AlSb (F-43m) by PBE (remark: without LO-TO splitting) → top zone-centre optical mode 305 cm^-1 [experiment: highest zone-centre phonon = 319 cm⁻¹ (infrared reststrahlen reflectivity)]
ordered CdS₀.₅Se₀.₅ (Cm), Cm atomic arrangement with 56% mixed pairs by PET-OMAD-S (machine-learned potential) → energy difference ΔE with respect to the Cm arrangement having 44% dissimilar-atom pairs -1.536 meV per atom
Ca₄PVS₈ (C2/m) by PBE → theoretical band gap E_g 0.00 eV
tetragonal barium metatitanate (P4mm) by AM05 (remark: doubtful) → hole conductivity effective mass (directional harmonic mean) 1.206 m₀
tetragonal molybdenum digermanide, biaxial ε_∥ = -0.5%, (001) plane by LDA → density of states N(E) averaged over approximately E_F ± 0.2 eV 0.259 states/eV per atom, Fermi velocity averaged over the Fermi surface 4.069 10⁵ m/s
In2Ga2AlP5 (R3m), at 1.5 GPa by PBE+D3 → theoretical direct gap E_g,dir 0.849 eV
tetragonal dimolybdenum nitride, biaxial ε_∥ = +3.6%, (001) plane by PBEsol → a 4.368 Å, c lattice constant 7.676 Å, mass per unit volume 9.340 g cm⁻³, mean nearest-neighbor separation 2.044 Å, shortest bond length from Mo to its first coordination sphere 2.044 Å, longest center-to-vertex distance in the Mo coordination polyhedron 2.187 Å [experiment: unstrained Mo2N (tetragonal, I41/amd): a = 4.21, c = 8.06 Å; unstrained Mo2N (β, tetragonal, I41/amd): density = 9.3 g/cm³]
Mg3CdZn2Se6 (P3m1) by PBEsol (remark: without LO-TO splitting) → top zone-centre optical mode 324 cm^-1
GeSi₁₃ (R3m), uniaxially strained by -3% along [11̄00], zero transverse strain by Tersoff (force field) → strain energy per atom 10.30 meV per atom, σ (uniaxial, tension positive) -5.516 GPa
As₃N₅ (Imm2) by PBEsol+D3(BJ) → hole conductivity effective mass (directional harmonic mean) 1.339 m₀
L12 NiPt₃ by WC (remark: not the ground state) → density of states N(E) averaged over approximately E_F ± 0.2 eV 1.668 states/eV per atom, spin polarisation in the vicinity of the Fermi level -43.38 %, max. atomic spin moment m_s 0.728 Bohr magnetons
niobium zirconium nitride Nb₃ZrN₄ (C2/m) by PET-MAD-S 1.6 (machine-learned potential) → bulk modulus B 243 GPa
BaTiO₂S (P4/mmm) by HSE06 → theoretical band gap E_g 1.41 eV
AuBiSSe (R3m) by LDA (VWN) → density of states N(E) averaged over approximately E_F ± 0.2 eV 0.261 states/eV per atom, Fermi velocity averaged over the Fermi surface 4.214 10⁵ m/s
indium copper oxide InCu₇O₄ (C2/m), biaxial ε_∥ = +2.25%, (001) plane by r²SCAN → theoretical direct gap E_g,dir 0.745 eV
manganese titanium phosphide MnTiP₂ (P3̄m1) by PBE → mass per unit volume 4.742 g cm⁻³, mean nearest-neighbor separation 2.401 Å, a 3.403 Å, c lattice constant 5.752 Å, average of the 6 shortest interatomic distances from the Ti site 2.509 Å